GW (G0W0 from r2SCAN) predicts that Ga₂SSe₂ (#44) has a theoretical maximum bandgap in the neighbourhood of the Fermi energy of 2.614 eV and a theoretical E_LUMO − E_HOMO of 2.614 eV.

HSE06 predicts that Ga₂Al₂AsSb₃ (#25) has a theoretical maximum bandgap in the neighbourhood of the Fermi energy of 0.847 eV and a theoretical E_LUMO − E_HOMO of 0.847 eV.

HSE06 gives Ge substituting for C in MnCO3 (P2/c) (1 in 6) (remark: not the ground state; doubtful: the cell isn't fully relaxed) a theoretical maximum bandgap in the neighbourhood of the Fermi energy of 4.110 eV, a theoretical E_LUMO − E_HOMO of 4.110 eV, a net spin magnetisation per cell of 30 μ_B and a largest atomic spin magnetic moment of 4.446 μ_B.

HSE06 predicts that a Ge substitutional on As (GeAs) (next to 2 Al and 2 Ga) in Ga₅Al₃As₂Sb₆ (#6) (1 in 4) has a theoretical maximum bandgap in the neighbourhood of the Fermi energy of 0.470 eV and a theoretical E_LUMO − E_HOMO of 0.000 eV.

LAK gives double perovskite Sr2AlTaO6 (Fm-3m) a theoretical maximum bandgap in the neighbourhood of the Fermi energy of 4.351 eV and a theoretical E_LUMO − E_HOMO of 4.351 eV.

HSE06 gives an Au substitutional on In (AuIn) (site 1 of 2) in bixbyite indium(III) oxide (1 in 16) (remark: doubtful) a theoretical maximum bandgap in the neighbourhood of the Fermi energy of 1.621 eV. In experiments on undoped In2O3 (Ia-3), the band gap is 2.6 eV (298 K, indirect).

PBEsol+D3(BJ) gives KSnSb (potassium tin antimonide) (#186) a theoretical maximum bandgap in the neighbourhood of the Fermi energy of 0.253 eV and a theoretical E_LUMO − E_HOMO of 0.253 eV. Experimentally, it has a band gap of 0.54 eV (powder, diffuse reflectance).

HSE06 predicts that a Cu substitutional on Cd (CuCd) in MgCd₂ZnO₄ (magnesium cadmium zinc oxide) (#12) (1 in 8) has a theoretical maximum bandgap in the neighbourhood of the Fermi energy of 2.092 eV, a theoretical E_LUMO − E_HOMO of 2.092 eV, a net spin magnetisation per cell of 1 μ_B and a largest atomic spin magnetic moment of 0.745 μ_B.

HSE06 predicts that a Co substitutional on Zn (CoZn) in ilmenite-type zinc metastannate (25% Co) has a theoretical maximum bandgap in the neighbourhood of the Fermi energy of 2.544 eV, a theoretical E_LUMO − E_HOMO of 2.544 eV, a net spin magnetisation per cell of 3 μ_B and a largest atomic spin magnetic moment of 2.695 μ_B. As measured, undoped ZnSnO3 (R-3) has an optical gap of 3.7 eV (at an unstated temperature, by optical absorption).

HSE06 gives an Ag substitutional on Mg (AgMg) in antifluorite magnesium germanide (1 in 16) (remark: doubtful) a theoretical maximum bandgap in the neighbourhood of the Fermi energy of 0.543 eV, a net spin magnetisation per cell of 0.249 μ_B and a largest atomic spin magnetic moment of 0.024 μ_B. In the lab, undoped Mg2Ge (Fm-3m) shows a band gap of 0.57 eV (optical indirect gap).

HSE06 predicts that a neutral As-site vacancy (VAs) (site 3 of 4) in Ga₄Al₃P₃As₄ (#160) (42-atom cell) (remark: doubtful: a hybrid seldom loses a moment, so this one has probably kept a false state from its start) has a theoretical maximum bandgap in the neighbourhood of the Fermi energy of 0.940 eV, a theoretical E_LUMO − E_HOMO of 0.000 eV, a net spin magnetisation per cell of 0.000 μ_B and a largest atomic spin magnetic moment of 0.000 μ_B.

GGA-PBEsol gives a neutral Se-site vacancy (VSe) (site 2 of 4) in Cd₇HgS₄Se₄ (#1) (32-atom cell) a theoretical maximum bandgap in the neighbourhood of the Fermi energy of 1.043 eV and a theoretical E_LUMO − E_HOMO of 1.043 eV.